DFT results

With r2SCAN meta-GGA, we obtain for ZnSc2S4 (Fd-3m) a density of 3.26 g/cm^3, a decomposition energy (negative if stable) of 3 meV per atom and a cohesive energy Ec of 4.88 eV/atom.

Calculations on NiAs-type IrSn (P63/mmc) with r2SCAN meta-GGA yield a cell volume per atom of 19.4 Å3/atom. As measured, it has a volume of 19.05 Å³/atom (diffraction).